First-principles data

With DFT (PBEsol), we obtain for SnPbGe2Si8 [P1] (-1.2% biaxial strain in the (010) plane) (remark: without LO-TO splitting) a highest phonon wavenumber at q = 0 (without LO–TO splitting) of 507 cm-1.
With HSE06+BSE, we obtain for BaZnBO3F [P-6] (+3% biaxial strain in the (11-20) plane) a RI at 589 nm (incl. excitons) of 1.797.
Calculations on Rb2NaRhI5Br [Cm] with DFT (PBEsol) yield a calculated band gap E_g of 1.29 eV.
Calculations on tetragonal PdBaSiGe₂ [I4mm] ((100) plane strained biaxially by +3%, remaining dimensions unchanged) with MACE-MPA-0 (machine-learned potential) yield a lowest optical phonon frequency at Γ (imaginary shown as negative) of 80.85 cm-1.
Calculations on rhombohedral ZnPbSeTe [R3m] with DFT (PBEsol) yield a calculated smallest direct gap of 1.097 eV.
With HISS, we obtain for orthorhombic Ga₄LaCa [Imm2] a lowest optical phonon frequency at Γ (imaginary shown as negative) of 60.86 cm-1.
With PET-OMat-S (machine-learned potential), we obtain for monoclinic VTa₂GeSi₅ [C2] a lowest optical phonon frequency at Γ (imaginary shown as negative) of 114.3 cm-1.
Experiment gives unstrained BN (3-layer polytype, R3m) an optical gap of 5.95 eV (8 K, micro-photoluminescence). Calculations on r-BN ((0001)-plane biaxial strain: +1%) with GFN1-xTB (tight binding) yield a calculated band gap E_g of 3.95 eV.
Calculations on rhombohedral Rb₃SbTe₃ [R3m] with MACE-MPA-0 (machine-learned potential) (remark: without LO-TO splitting) yield a highest phonon wavenumber at q = 0 (without LO–TO splitting) of 151 cm-1.
Calculations on trigonal Zn₃Be₃S₅Se [P3m1] ((0001)-plane biaxial strain: +1%) with HSE06 hybrid DFT yield a calculated band gap E_g of 3.18 eV.
Calculations on GaAlNP [P3m1] (at 1.5 GPa) with DFT (PBEsol) yield a calculated band gap E_g of 0.00 eV.
Calculations on trigonal PtLiCsF₆ [P312] with PET-OMAD-S (machine-learned potential) (remark: without LO-TO splitting) yield a highest phonon wavenumber at q = 0 (without LO–TO splitting) of 574 cm-1.